[DFT-LDA] 4H-BaRuO3 [P63/mmc]: density of states within about 0.4 eV of the Fermi level = 0.621 states/eV per atom
[DFT-LDA] Ba3InS4Cl [I4/mcm], neutral interstitial lithium (Li_i), 36-atom supercell (remark: doubtful: the run may have ended in a false, metastable or unconverged electronic or spin state): net spin moment of the cell = 0.000 μB, largest spin moment on one atom = 0.000 μB
[r2SCAN meta-GGA] Zr2ScPt3Zn3 [Amm2]: formation energy = -0.9 eV per atom
[r2SCAN+rVV10+SOC] tetragonal YNbO4 [I41/a]: calculated widest gap near the Fermi level = 4.343 eV, calculated gap between filled and empty levels = 4.343 eV; vs lab value: YNbO4 (monoclinic fergusonite, C2/c): band gap 4.55 eV (powder, UV-vis diffuse reflectance)
[r2SCAN meta-GGA] K2NiCl4 [I4/mmm], (100) surface, 11.8 Å film: surface energy = 0.2 J/m²
[PET-MAD-S 1.6 (machine-learned potential)] SrPdAuSi2 [I-4m2]: shear modulus (Hill average) = 44.16 GPa, Young's modulus (Hill average) = 113.8 GPa, elastic constant C11 = 148.1 GPa, elastic constant C12 = 35.69 GPa, elastic constant C13 = 74.84 GPa, elastic constant C33 = 149.8 GPa
[r2SCAN meta-GGA] ScIrSn [P4/nmm]: density of states within about 0.4 eV of the Fermi level = 0.330 states/eV per atom
[DFT (PBEsol)] Hf3Rh2NiGa2Al [Cm]: density of states within about 0.4 eV of the Fermi level = 0.486 states/eV per atom